Computed values

rock salt InN; r2SCAN (remark: without LO-TO splitting); highest-frequency Γ mode without LO–TO splitting: 284 1/cm; vs experimental value: InN (F-43m): highest zone-centre phonon = 457 cm⁻¹ (film, Raman scattering)
Hf2ZrSnO8 (Cmmm), at p = 3 GPa; HSE06@PBE; computed Eg (direct): 4.619 eV
zinc-blende BP (F-43m), -1.5% uniaxial strain along [111]; GFN1-xTB (tight binding); computed Eg (direct): 3.059 eV; vs experimental value: BP (F-43m): smallest direct gap = 4.25 eV (film, photo- and electroreflectance)
ordered PdNiSi0.5Ge1.5 (Pm), +3.6% (001) biaxial strain; MACE-MPA-0 (machine-learned potential); E_strain: 17.21 meV atom⁻¹; direction-averaged in-plane stress σip (positive for tension): 4.862 GPa
A15 Nb3Si (Pm-3n); SevenNet-l3i5 (machine-learned potential); G_VRH: 83.76 GPa; modulus of elasticity (Hill average): 219.1 GPa; elastic stiffness c11: 331.1 GPa; elastic stiffness c12: 119.7 GPa; elastic stiffness c44: 71.67 GPa; νH: 0.308
ordered LiGaS0.5Se1.5 (P3m1), same cell size and shape as In2Ga2SSe3; PBE+D3(BJ); mean nearest-neighbour distance: 2.492 angstrom; mean bond length between the Li site and its 4 nearest neighbours: 2.438 angstrom
Ba2NiMoO6 (Fm-3m), same cell size and shape as Sr2NiMoO6; PBEsol; largest on-site spin moment: 1.563 Bohr magnetons; vs experimental value: unstrained Ba2NiMoO6 (Fm-3m): ordered moment = 2.04 μB (for Ni, neutron powder diffraction)
orthorhombic TiNiSi, +1.5% (001) biaxial strain; PBEsol; lattice parameter along the a axis: 6.184 angstrom; b-axis lattice constant: 3.681 angstrom; cell length c: 6.882 angstrom; ρ: 5.709 g/cm3; mean nearest-neighbour distance: 2.392 angstrom; shortest Si–neighbor distance in the first coordination shell: 2.293 angstrom; vs experimental value: TiNiSi (Pnma): a = 6.148, b = 3.67, c = 7.017 Å (diffraction, on the paper's own axes)
YCoPb5 (P4/mmm); PET-OMat-S (machine-learned potential); mean atomic volume: 27 Å³ per atom
ordered TiTa1.5Nb1.5C2 (P3m1); PET-OMat-S (machine-learned potential); mean atomic volume: 14 Å³ per atom
CaCuOS (Pmmm); SCAN; Fermi-surface average of vF: 6.658 10⁵ m/s
BaAl2TiO6 (R32); PBEsol; mean atomic volume: 11 Å³ per atom
CoNiGeSi (Pm), -0.8% [100] uniaxial strain; PBEsol; mean atomic volume: 12 Å³ per atom
In2GaSb3 (P3m1), +1.5% (10-10) biaxial strain; SevenNet-l3i5 (machine-learned potential); E_strain: 2.652 meV atom⁻¹; direction-averaged in-plane stress σip (positive for tension): 0.820 GPa
Co2PtPd (P4mm), -1.2% biaxial strain in the (110) plane; SevenNet-l3i5 (machine-learned potential); direction-averaged in-plane stress σip (positive for tension): -2.573 GPa
Tb4CrGa6Sn6 (Im-3m); PBE; E_form: -0.4 eV atom⁻¹
CdZn3SO3 (Pm), +0.75% (001) biaxial strain; PET-OMat-S (machine-learned potential); E_strain: 0.430 meV atom⁻¹; direction-averaged in-plane stress σip (positive for tension): 0.602 GPa
tetragonal Mn2Sb (P4/nmm), -0.8% biaxial strain in the (001) plane; SevenNet-l3i5 (machine-learned potential); E_strain: 1.251 meV atom⁻¹; direction-averaged in-plane stress σip (positive for tension): -1.511 GPa
Ta2O5 (Cm), +4.5% uniaxial deformation along [001], cell otherwise fixed; PBE; CBM effective mass: 2.26 m_e
ordered MgS0.5Se0.5 (P4/mmm), +1.5% uniaxial deformation along [110], cell otherwise fixed; MACE-MPA-0 (machine-learned potential); minimum optical phonon frequency ω_min at the Γ point (imaginary modes negative): 80.07 1/cm
ordered Mg0.5Zn0.5O (Cm); PET-OMat-S+D3(BJ) (machine-learned potential); mean atomic volume: 12 Å³ per atom
IrNi2Si6 (P-3m1); rVV10; computed E_gap: 0.0 eV
ordered Hf0.5Zr0.25Ti0.25O2 (P-4m2), ε_biax = +2.4% in the (001) plane, all other strains zero; LDA; minimum optical phonon frequency ω_min at the Γ point (imaginary modes negative): -230.4 1/cm; average electronic part of the relative permittivity: 4.882
ordered Mg0.5Cd0.5S0.5Se0.5 (P3m1), same cell size and shape as MgZnSSe; PBE; computed Eg (direct): 1.652 eV
cubic perovskite YAlO3 (Pm-3m); HSE06@PBE; computed E_gap: 4.7 eV
NbSnS2 (P6_3/mmc); PET-OMAD-S (machine-learned potential); mean atomic volume: 20 Å³ per atom; vs experimental value: volume = 20.78 Å³/atom (diffraction)
Cd3Br4Cl2 (P-1), -3.6% (100) biaxial strain; PBE0@PBE; computed E_gap: 4.9 eV
zinc-blende AlP (F-43m); GFN1-xTB (tight binding); incompressibility: 69 GPa; vs experimental value: bulk modulus = 95 GPa
cassiterite (SnO2), +2% uniaxial deformation along [001], cell otherwise fixed; PBEsol; mean nearest-neighbour distance: 2.073 angstrom; shortest Sn–neighbor distance in the first coordination shell: 2.073 angstrom; longest center-to-vertex distance in the Sn coordination polyhedron: 2.095 angstrom
MgCdCl4, sheet, +1.5% biaxial strain in its plane; PET-OMAD-S (machine-learned potential); E_strain: 2.306 meV atom⁻¹; average in-plane stress (tensile positive): 0.599 N/m
SiGeC14 (Imm2), +1.5% biaxial strain in the (100) plane, other dimensions held; PBE; direction-averaged in-plane stress σip (positive for tension): 11.77 GPa
In2GaP3 (I-4m2), -2% (001) biaxial strain; HSE06@PBE; computed Eg (direct): 1.647 eV